{"compound": "ZrHfCN", "space_group": "#99", "system": "substitutional tin on the zirconium site (next to 2 C and 4 N), 1 of 12 replaced", "method": "DFT-PBEsol", "average DOS within approximately ±0.4 eV of the Fermi level [states/eV per atom]": 0.236}
{"compound": "Hf₂SSe₃", "space_group": "#10", "method": "DFT-r2SCAN", "remark": "doubtful: it includes the strain energy of another functional's geometry", "ΔHf [eV/atom]": -1.62}
{"compound": "Ag₇AuCu", "space_group": "#149", "method": "DFT-r2SCAN", "speed of sound (shear waves, polycrystal) [km/s]": 1.558, "Debye temperature (elastic) [K]": 205.1}
{"compound": "Ru₄VSc₃(110) surface", "space_group": "#123", "system": "film 10.9 angstroms in thickness", "method": "optB88-vdW", "workfunction [eV]": 4.33}
{"compound": "InScN₂(100) surface", "space_group": "#51", "system": "film 11.3 angstroms in thickness", "method": "LAK", "remark": "doubtful: it includes the strain energy of another functional's geometry", "surface formation energy [J m-2]": 2.18}
{"compound": "BaFeCoP2", "space_group": "I-4m2", "system": "neutral Co vacancy, 25-atom cell, from the pure elements", "method": "vdW-DF-cx", "remark": "doubtful: it includes the strain energy of another functional's geometry", "formation energy [eV]": 1.94}
{"compound": "BiInPt₅", "space_group": "#123", "system": "neutral platinum-on-bismuth antisite, relative to the pure elements, supercell of 28 atoms", "method": "DFT-PBEsol", "formation energy [eV]": 1.22}
{"compound": "BiInMg₁₄", "space_group": "#123", "method": "SCAN", "average DOS within approximately ±0.4 eV of the Fermi level [states/eV per atom]": 0.406}
{"compound": "wolframite-type gallium tantalate", "system": "substitutional selenium on the gallium site, 1 of 4 replaced", "method": "B3PW91", "remark": "doubtful", "calculated widest gap in the density of states around EF [eV]": 2.051, "experimental value": "undoped GaTaO4 (P2/c): band gap 4.61 eV (powder, diffuse reflectance)"}
{"compound": "Rb₅ClI₄", "space_group": "#71", "method": "rMS-RPBEl", "calculated min. direct gap [eV]": 4.817}
{"compound": "Al₂Ga₃P₅(100) surface", "space_group": "#5", "system": "film 12.9 angstroms in thickness", "method": "DFT (LDA)", "remark": "doubtful: it includes the strain energy of another functional's geometry", "surface formation energy [J m-2]": 1.51}
{"compound": "Pr₂O₂S (praseodymium oxysulfide)", "space_group": "#164", "method": "LDA+U", "net magnetization [Bohr magnetons per atom]": 0.80}
{"compound": "Nb₂Si₃C₅", "space_group": "#156", "system": "substitutional nitrogen on the carbon site (site 3 of 5), 1 of 20 replaced", "method": "r2SCAN+rVV10", "average DOS within approximately ±0.4 eV of the Fermi level [states/eV per atom]": 0.314}
{"compound": "AlScGe(100) surface", "space_group": "#63", "system": "film 9.8 angstroms in thickness", "method": "r2SCAN+rVV10", "workfunction [eV]": 3.97}
{"compound": "CaOCl", "system": "2D sheet", "method": "DFT-r2SCAN", "ionization potential (IP) [eV]": 7.69}
{"compound": "Lu₄K₂RbCsP₄O₂", "space_group": "#38", "method": "DFT-HSE06", "average distance between Cs and its 14 nearest neighbours [Å]": 3.815}
{"compound": "YMo2Si2C", "space_group": "P4/mmm", "method": "DFT-r2SCAN", "average DOS within approximately ±0.4 eV of the Fermi level [states/eV per atom]": 0.493}
{"compound": "Y3CuSnSeS6", "space_group": "P63", "system": "far pair", "method": "DFT-r2SCAN", "calculated widest gap in the density of states around EF [eV]": 1.899, "calculated occupied-unoccupied gap [eV]": 1.899}
{"compound": "HfZrPd4In2", "space_group": "P-6m2", "method": "PET-MAD-S 1.6 (machine-learned potential)", "frequency of the lowest Γ-point optical mode (negative values denote imaginary frequencies) [cm-1]": 53.69}
{"compound": "layered hexagonal MoMgN₂", "system": "substitutional gold on the magnesium site, 1 of 8 replaced", "method": "DFT-r2SCAN", "lattice parameter a [Å]": 2.924, "unit cell dimension c [Å]": 10.72, "average nearest-neighbor distance at the 6-coordinate dopant site [Å]": 2.305, "change in average atomic volume [%]": 2.877}
{"compound": "KC₂N₂I", "space_group": "#12", "method": "DFT-r2SCAN", "calculated widest gap in the density of states around EF [eV]": 4.852, "calculated occupied-unoccupied gap [eV]": 4.852}
{"compound": "PtY₂Te", "system": "slab model of the (112̄0) surface, thickness ≈ 12 Å, indices referred to the ordered cell, Ir substituted for the outermost Pt", "method": "DFT-HSE06", "workfunction [eV]": 3.43}
{"compound": "Hg₂ZnCdSe₃Te", "space_group": "#8", "method": "TASK", "conduction-band effective mass [m_e]": 0.08}
{"compound": "AlGa₂Ni₃", "space_group": "#164", "system": "substitutional zinc on the gallium site, 1 of 12 replaced", "method": "r2SCAN-L", "average DOS within approximately ±0.4 eV of the Fermi level [states/eV per atom]": 0.475}